DFT results

Q: What does r2SCAN+D3(BJ) give for alpha-bismuth(III) selenide (-3% uniaxial strain along [0001])?
A: The ⟨ε⊥⟩ is 0.625 %.

Task: estimate the HSE06 result for chalcopyrite zinc tin phosphide [I-42d] (-0.8% uniaxial strain along [001]) (remark: without LO-TO splitting).
Answer: highest optical phonon frequency at Γ 362 cm⁻¹

Task: estimate the DD-RSH-CAM+SOC result for monoclinic YAgSe2 [P2/m] (on the lattice of YAgS2).
Answer: computed direct band gap 2.565 eV

Q: What does MACE-MPA-0 (machine-learned potential) give for cubic MgNbAl4 [F-43m]?
A: The polycrystalline longitudinal sound velocity is 7.280 km/s, the vt (polycrystal) is 4.309 km/s and the Debye temperature from elastic constants is 560.5 K.

Q: What does RS-DDH give for monoclinic ordered CsAu3Se1.5S0.5 [Cm]?
A: The computed direct band gap is 2.575 eV.

Task: estimate the PET-OMat-S+D3(BJ) (machine-learned potential) result for 2H-tungsten disulfide (at 4 GPa).
Answer: mean atomic volume 16.6 Å³ per atom
In experiments on WS2 (P63/mmc) at ambient pressure, the volume is 17.68 Å³/atom (diffraction).

Q: What does MS1 give for monoclinic Tl2BaSn2Te4 [C2/m]?
A: The computed energy gap is 0.36 eV.

Task: estimate the PBEsol result for NbZn2Si [P4/mmm].
Answer: directionally averaged resistivity–mean free path product 9.325 10⁻¹⁶ Ω m², ρλ perpendicular to the c-axis 8.304 10⁻¹⁶ Ω m², ρλ along the c-axis 12.36 10⁻¹⁶ Ω m², VRH Poisson's ratio 0.308, polycrystalline longitudinal sound velocity 5.635 km/s and vt (polycrystal) 2.966 km/s

Task: estimate the SevenNet-0 (machine-learned potential) result for Mg2PdH4 [I4/mmm].
Answer: mean atomic volume 9.0 Å³ per atom

Task: estimate the LAK result for MgTaCu2 [P4/mmm].
Answer: D(E) averaged from about 0.2 eV below to about 0.2 eV above EF 0.560 states/eV per atom and average vF 6.072 10⁵ m/s

Q: What does r2SCAN give for rhombohedral PdRuF6 [R-3]?
A: The lattice constant a is 5.030 Å, the cell parameter along the c axis is 14.19 Å, the D_calc is 5.152 g/cc, the average nearest-neighbor distance is 1.954 Å, the shortest Pd nearest-neighbour distance is 2.157 Å and the d_max from Pd to its first coordination shell is 2.157 Å.

Task: estimate the WC result for monoclinic SrCuLaSe3 [P2_1/m].
Answer: computed energy gap 0.66 eV